DFT results

crystal	theory	volume [Å³ per atom]	observed
cubic spinel cadmium indate	GGA-PBEsol	13.8	volume 13.75 Å³/atom (diffraction)
titanite-type CaSi2O5	MS2	10.0	volume 10.00 Å³/atom (diffraction)
pyrochlore KOs2O6	PBE+D3	14.5	volume 14.25 Å³/atom (diffraction)
wadeite-type potassium tetrasilicate	optB88-vdW	12.2	volume 12.00 Å³/atom (diffraction)